r2SCAN gives Ca₂MgNSb (space group P4/mmm) a formation energy per atom of -1.11 eV atom⁻¹.

WC predicts that K₂Bi₂O₅ (space group P1) has a mean atomic volume of 19.9 Å^3/atom.

PBEsol predicts that TiNiCuAl (space group P6₃mc) has a mean density of states in a window of roughly ±0.2 eV centred on EF of 0.589 states/eV per atom, an isotropic shear modulus μ (Hill approximation) of 76.21 GPa, a polycrystalline Young's modulus (Hill) of 196.9 GPa, a c11 of 277.9 GPa, a c12 of 111.0 GPa and a c13 of 85.67 GPa.

r2SCAN+D3(BJ) predicts that PdO2 (space group P63mc) (+1.5% biaxial strain in the (0001) plane, other dimensions held) has a theoretical min. direct gap of 1.698 eV.

PBEsol predicts that In₃Al₂PAs₄ (space group R3m) has a formation energy per atom of -0.27 eV atom⁻¹.

r2SCAN gives wurtzite magnesium telluride (space group P6₃mc) a lattice parameter along the a axis of 4.577 Å, a c of 7.456 Å, a mass per unit volume of 3.730 g/cm³, an average nearest-neighbour interatomic distance of 2.799 Å, a minimum first-shell coordination distance d_min of Mg of 2.799 Å and a maximum first-shell bond length around magnesium of 2.805 Å. As measured, MgTe (P63mc) has a = 4.52, c = 7.33 Å (wurtzite) and a density of 3.86 g/cm³ (wurtzite, calculated density).

PET-OMAD-S (machine-learned potential) predicts that magnesium silicon nitride (space group P3m1) has an isotropic shear modulus μ (Hill approximation) of 83.04 GPa, a polycrystalline Young's modulus (Hill) of 211.8 GPa, a c11 of 290.8 GPa, a c12 of 113.4 GPa, a c13 of 71.17 GPa and a c33 of 319.4 GPa. As measured, MgSiN2 (Pna21) has a shear modulus of 113 GPa (powder) and a Young's modulus of 281 GPa (powder).

PBEsol gives BaPdAlSi2 (space group I4mm) a mean density of states in a window of roughly ±0.2 eV centred on EF of 0.323 states/eV per atom, an isotropic shear modulus μ (Hill approximation) of 45.04 GPa, a polycrystalline Young's modulus (Hill) of 114.2 GPa, a c11 of 143.9 GPa, a c12 of 37.52 GPa and a c13 of 59.88 GPa.